Calculated properties

1. Bi2Fe4O9 (Pbam, no. 55): r²SCAN+U lattice parameter along the a axis 8.036 Å, lattice parameter b 8.462 Å, c-axis lattice parameter 6.036 Å; vs observed: a = 7.905, b = 8.428, c = 6.005 Å (diffraction, on the paper's own axes)